First-principles data

- AgFeS2 (I-42d): GGA-PBE volume 20.7 Å³ per atom [measured: volume = 20.04 Å³/atom (diffraction)]
- Cd3 Co1 O5 (P4/nmm, tetragonal): r²SCAN+U largest atomic moment 2.97 μB, magnetisation 0.00 T, lead of parallel spins over the best other order -89 meV per magnetic atom
- Ag5 Bi1 Se4 (P2/c, monoclinic): HSE computed band gap 1.18 eV
- Bi2Se3 (C2/m): HSE06+D3 computed least direct gap 1.31 eV, density 7.80 g/cm³ [measured: Bi2Se3 (hexagonal, R-3m): density = 7.5 g/cm³ (298 K); Bi2Se3 (tetradymite, R-3m): band gap = 0.27 eV (298 K)]
- vanadium monoxide (Cmcm, orthorhombic): r²SCAN+U formation energy -2.11 eV per atom [measured: VO (face-centred cubic, Fm-3m): formation enthalpy = -431.8 kJ/mol (298 K)]
- tantalite-(Mn) (manganese tantalate): r²SCAN+U formation energy -3.00 eV per atom
- MnCoB (Ima2): r²SCAN net magnetic moment 1.36 μB per atom
- Ca1 F6 Li1 Ni1 (C2/c, monoclinic): r²SCAN+U (remark: the magnetic order is undecided) net magnetic moment 0.11 μB per atom
- Ca1 O6 Y2 Zr1 (Ibca, orthorhombic): HSE computed band gap 5.32 eV
- HfIr3B4 (P63/m): GGA-PBE volume 11.0 Å³ per atom [measured: volume = 10.75 Å³/atom (diffraction)]
- Fe2OBr4 (C2/m): PBE+U largest atomic moment 3.35 μB, magnetisation 0.00 T, lead of parallel spins over the best other order -240 meV per magnetic atom
- nickel indium sulfide (Imma, orthorhombic): r²SCAN+rVV10 computed least direct gap 1.28 eV
- Ca1 Hf1 Ir2 (Fm$\bar{3}$m, cubic): GGA-PBE net magnetic moment 0.00 μB per atom
- Ag1 O2 Rb3 (Ibam, orthorhombic): r²SCAN+rVV10 formation energy -1.00 eV per atom
- CsAsF6 (F-43m): r²SCAN density 2.88 g/cm³, energy above competing phases 28 meV/atom, cohesive energy 3.74 eV/atom
- YMn3O5 (P21/m): r²SCAN computed least direct gap 1.02 eV